With TPSS, we obtain for MgO (magnesium oxide) (space group Pm-3m, #221) (at 4 GPa) an effective mass of electrons of 0.28 mₑ.
Calculations on UMn2Ge2 (space group I4/mmm, #139) (+1.2% biaxial strain parallel to (001)) with hybrid DFT (HSE06) yield a magnetization M of 2.20 Bohr magnetons per atom. Measurements on unstrained UMn2Ge2 (I4/mmm) find a saturation moment per atom of 1.23 μB (single crystal, pulsed-field magnetisation along the easy c axis).
With PBEsol+SOC, we obtain for EuPt4Ag (space group F-43m, #216) (remark: not the ground state; doubtful) a N(E) within ~0.2 eV of EF of 1.587 states/eV per atom.
Calculations on Mn3Ir13 (space group Amm2, #38) with DFT-PBEsol (remark: not the ground state) yield a lowest optical phonon frequency at Γ (imaginary shown as negative) of 94.97 1/cm.
Calculations on FeSiAl (space group I4mm) with DFT (r2SCAN) yield a N(E) within ~0.2 eV of EF of 0.163 states/eV per atom, an average Fermi velocity of 5.481 10⁵ m/s, a spin polarization near the Fermi level of 100 % and a maximum spin magnetic moment on a single atom of 1.240 μ_B.
Calculations on CuTi (space group Pm-3m, #221) (constrained to the CuHf lattice) with WC yield a N(E) within ~0.2 eV of EF of 0.845 states/eV per atom, an average Fermi velocity of 2.896 10⁵ m/s, a spin polarization near the Fermi level of 3.33 % and a maximum spin magnetic moment on a single atom of 0.536 μ_B.
Calculations on Mg2BiSbO6 (space group R-3, #148) with HSE06+BSE yield an Eb^exc of the direct-exciton ground state of 0.617 eV, an energy of the lowest optically active exciton of 3.682 eV, an onset energy of strong light absorption (abs. coeff. 10/μm) of 3.504 eV, a R at 589 nm of 15.29 % and a real part of the complex refractive index at 589 nm of 2.284.
Calculations on Mg2AgAl (space group P63/mmc) with EAM (force field) yield a C44 of 13.04 GPa, a ν (Hill average) of 0.375, a polycrystalline longitudinal sound velocity of 4.577 km/s, a transverse sound velocity vt of the polycrystalline aggregate of 2.044 km/s and a ΘD (elastic) of 249.0 K.
With DFT (r2SCAN), we obtain for Pt3S3TeSe2 (space group Cm, #8) (-0.8% biaxial strain parallel to (001)) a N(E) within ~0.2 eV of EF of 0.154 states/eV per atom.
With PET-OMat-S (machine-learned potential), we obtain for MnPbTeO6 (space group P312, #149) (remark: not the ground state; without LO-TO splitting) a maximum zone-center phonon frequency (no LO-TO splitting) of 640 1/cm.
Calculations on ordered Si0.25Ge0.75 (space group P3m1, #156) (+3% biaxial strain parallel to (0001)) with GFN1-xTB (tight binding) yield a strain-induced change in total energy of 18.59 meV/atom and an average in-plane stress (tensile positive) of 3.922 GPa.
Calculations on CoNi2Cu2 (space group P-3m1, #164) with DFT-PBEsol yield an average volume per atom of 10.8 A^3/atom.